Simulation summary

rhombohedral TeO3 [R-3c] by r2SCAN+rVV10 → volume per atom 11 Å3/atom; vs measured: volume 11.27 Å³/atom (diffraction)
orthorhombic V3CrB2 [Amm2] by r2SCAN → volume per atom 10 Å3/atom